Calculated properties

Ga2STe in No. 166 was studied in SCAN, where its density of states within about 0.2 eV of the Fermi level equals 0.423 states/eV per atom and its mean Fermi velocity equals 8.674 10⁵ m/s.
Within GGA-PBEsol, AlInN4Sc2 in No. 12 (+1.6% uniaxial deformation along [100]) is found to have a volume of 11.0 Å³/atom.
Within PBE+D3(BJ), GaIn2SSe2 in No. 8 (+1.6% biaxial strain parallel to (100)) is found to have a calculated smallest direct gap of 0.593 eV.
GeMgN2 in No. 14 was studied in GGA-PBE, where its hole mass (harmonic mean over directions) equals 0.865 m_e.
Within GGA-PBEsol, Al2CoTa in No. 69 (-1.6% uniaxial deformation along [010]) is found to have a longest distance from Al to its first shell of neighbours of 2.757 Å and a mean transverse strain of 0.432 %.
Experiment gives unstrained NiPS3 (monoclinic layered honeycomb, C2/m) an ordered moment of 1.05 μB (for Ni, quoted from earlier experiment). Within LDA, NiPS3 in No. 12 ((001) in-plane biaxial strain of +1%, no out-of-plane cell relaxation) is found to have a largest spin moment on one atom of 0.968 μB.
In experiments on CdGa2Te4 (I-4), the volume is 31.32 Å³/atom (diffraction). Within GGA-PBEsol, defect chalcopyrite CdGa2Te4 is found to have a volume of 31.4 Å³/atom.
When unstrained WS2 (3R, R3m) is measured, the smallest direct gap is 2.06 eV (77 K, A exciton transition energy, exciton binding not added). Within HSE06@PBE, 3R-WS2 in R3m (-2% biaxial strain in the (10-10) plane) is found to have a calculated smallest direct gap of 2.543 eV.